DFT results

ZrSc$_3$Au$_4$ [No. 107]; MACE-MPA-0 (machine-learned potential); bulk modulus B$_0$ 93 GPa
LiScNiPb [F-43m]; mBEEF (remark: doubtful); electron effective mass m* 1.02 m0
SnPtS$_4$ [No. 164], +3% [1$\bar{1}$00] uniaxial strain; SCAN0; theoretical energy gap 2.2 eV
rhombohedral BaBiO3 [R-3], +2.25% biaxial strain in the (11-20) plane; r2SCAN+rVV10; average volume per atom 17 Å3/atom [lab value: unstrained BaBiO3 (R-3): volume = 16.52 Å³/atom (diffraction)]
In$_2$ZrF$_6$ [No. 12], +1% [100] uniaxial strain; AM05; theoretical energy gap 2.9 eV
HfZn3 [Pm-3m]; DFT-LDA (remark: doubtful: it includes the strain energy of another functional's geometry); E$_f$ -0.2 eV/atom
TaNb$_2$TiC$_4$ [No. 156]; PET-OMat-S (machine-learned potential) (remark: without LO-TO splitting); highest-frequency Γ mode without LO–TO splitting 616 cm-1
ordered Sn$_{0.1}$Si$_{0.3}$Ge$_{0.6}$ [No. 8]; GGA-PBEsol; average volume per atom 23 Å3/atom
Sr$_4$YSc$_7$O$_{16}$ [No. 6]; GGA-PBEsol; theoretical energy gap 3.4 eV
ordered TiNiGe$_{0.5}$Si$_{0.5}$ [No. 160]; DFT-LDA; E$_f$ -0.8 eV/atom
ordered Ba$_{0.125}$Sr$_{0.875}$Si$_2$ [No. 6]; r2SCAN meta-GGA; theoretical density 3.141 g cm⁻³; average nearest-neighbour interatomic distance 2.686 Å; a-axis lattice constant 8.681 Å; lattice parameter b 6.517 Å; c 11.21 Å; conventional unit cell angle β 90.10 °
YVN$_2$ [No. 166]; GGA-PBEsol; θ$_D$ from the mean sound velocity 727.6 K